DFT results

Calculations on B2 TiOs in Pm-3m with MACE-MPA-0 (a learned potential that was trained on PBE), at its own relaxed structure and not DFT's yield a formation energy per atom of -0.71 eV/atom.
With RPBE, we obtain for hexagonal yttrium disilicide a formation energy per atom of -0.50 eV/atom.
With revTPSS, we obtain for D019 InSc$_{3}$ a formation energy per atom of -0.34 eV/atom.
With r²SCAN+U, we obtain for brownmillerite Co$_{2}$Sr$_{2}$O$_{5}$ in Ima2, no. 46 a formation energy per atom of -2.08 eV/atom.
With LAK, we obtain for B1 lead sulfide a formation energy per atom of -0.73 eV/atom. In the lab, PbS (Fm-3m) shows a formation enthalpy of -100.4 kJ/mol (298 K).
Calculations on cubic InLi in Fd$\bar{3}$m, no. 227 with DFT (PBEsol) yield a formation energy per atom of -0.30 eV/atom.
Calculations on hexagonal YAlO3 in P63/mmc with HSEsol yield a formation energy per atom of -3.47 eV/atom. In the lab, YAlO3 (perovskite, Pnma) shows a formation enthalpy of -1813.4 kJ/mol, or -3.7589 eV/atom (298 K).
Calculations on orthorhombic barium hydride with AM05 yield a formation energy per atom of -0.48 eV/atom. Experiment gives it a formation enthalpy of -179 kJ/mol (298 K).
With DFT-LDA, we obtain for jadarite (LiNaHSiB$_{3}$O$_{8}$) a formation energy per atom of -2.65 eV/atom.
With r2SCAN meta-GGA, we obtain for rock-salt gadolinium arsenide a formation energy per atom of -1.75 eV/atom. Experiment gives it a formation enthalpy of -74.4 kcal/mol (NaCl structure).
With DFT-LDA, we obtain for B33 HfPt in Cmcm a formation energy per atom of -1.13 eV/atom. As measured, it has a formation enthalpy of -226 kJ/mol (experimental value quoted from Gachon et al.).
Calculations on orthorhombic zirconium triiodide in Pmmn, no. 59 with HSE06 hybrid DFT yield a formation energy per atom of -1.15 eV/atom. In the lab, ZrI3 (phase not stated) shows a formation enthalpy of -397.48 kJ/mol (298 K).
With r²SCAN+rVV10, we obtain for sursassite Mn$_{2}$Al$_{3}$Si$_{3}$O$_{14}$H$_{3}$ a formation energy per atom of -2.65 eV/atom.
Calculations on C40 CrSi2 in P6222 with BLYP yield a formation energy per atom of 0.03 eV/atom. Experiment gives it a formation enthalpy of -23 kcal/mol (298 K).
Calculations on orthorhombic palladium diselenide with r²SCANh yield a formation energy per atom of -0.37 eV/atom.
Calculations on monoclinic Li$_{2}$MoO$_{6}$Te in P2$_{1}$/c, no. 14 with DFT-LDA yield a formation energy per atom of -2.08 eV/atom.
Calculations on zircon-type lutetium phosphate with RPBE yield a formation energy per atom of -2.78 eV/atom. Experiment gives it a formation enthalpy of -1956 kJ/mol (powder, 298.15 K, oxide-melt solution calorimetry).
With RPBE, we obtain for NbI5 in P-1 (remark: it relaxed far from the starting structure) a formation energy per atom of -0.47 eV/atom. Measurements on NbI5 (phase not stated) find a formation enthalpy of -268.6 kJ/mol, or -0.464 eV/atom (298 K).
Calculations on LiCuVO4 in Imma with BLYP (remark: it relaxed far from the starting structure) yield a formation energy per atom of -1.97 eV/atom.
With optB86b-vdW, we obtain for wurtzite zinc oxide in P6$_{3}$mc, no. 186 a formation energy per atom of -1.56 eV/atom. In the lab, it shows a formation enthalpy of -348.3 kJ/mol (zincite, 298 K).
Calculations on CdI2-type manganese(II) iodide with r²SCANh yield a formation energy per atom of -0.95 eV/atom. Experimentally, it has a formation enthalpy of -59.3 kcal/mol (298 K).
With rVV10, we obtain for rhombohedral TbRbSe$_{2}$ in R$\bar{3}$m, no. 166 a formation energy per atom of -1.76 eV/atom.
With revPBE+D3, we obtain for Heusler GaVMn$_{2}$ a formation energy per atom of -0.29 eV/atom.
With PBE+D3, we obtain for hexagonal Pb$_{3}$Sc$_{5}$ in P6$_{3}$/mcm, no. 193 a formation energy per atom of -0.51 eV/atom. In experiments on it, the formation enthalpy is -490 kJ/mol (give or take 0.03, by direct synthesis calorimetry).
Calculations on NiAs-type SnPt in P6$_{3}$/mmc, no. 194 with PBE+D3 yield a formation energy per atom of -0.56 eV/atom. In the lab, it shows a formation enthalpy of -117 kJ/mol (give or take 0.022, at 298 K, by direct calorimetry).
Calculations on rhombohedral CrPdO$_{2}$ in R$\bar{3}$m, no. 166 with MS2 yield a formation energy per atom of -1.63 eV/atom.
With HSE06+D3, we obtain for monoclinic sodium hexatitanate in C2/m, no. 12 a formation energy per atom of -3.03 eV/atom. In the lab, it shows a formation enthalpy of -6320 kJ/mol (powder, 298.15 K, hydrofluoric acid solution calorimetry).
Calculations on monoclinic calcium tetraborate in P2$_{1}$/c, no. 14 with r²SCANh yield a formation energy per atom of -2.83 eV/atom. Experiment gives it a formation enthalpy of -3488 kJ/mol (298 K).
Calculations on Ag8SiS6 in Pna21 with r2SCAN meta-GGA (remark: it relaxed far from the starting structure) yield a formation energy per atom of -0.30 eV/atom.
With rev-vdW-DF2, we obtain for monoclinic potassium hexafluoroyttrate in P2$_{1}$/c, no. 14 a formation energy per atom of -3.46 eV/atom.
With DFT (PBE), we obtain for triclinic niobium pentabromide in P$\bar{1}$, no. 2 a formation energy per atom of -0.90 eV/atom. Measurements on NbBr5 (phase not stated) find a formation enthalpy of -556.5 kJ/mol (298 K).
With DFT (PBEsol), we obtain for cubic thallium(III) oxide a formation energy per atom of -0.73 eV/atom. In the lab, it shows a formation enthalpy of -390.6 kJ/mol (298 K).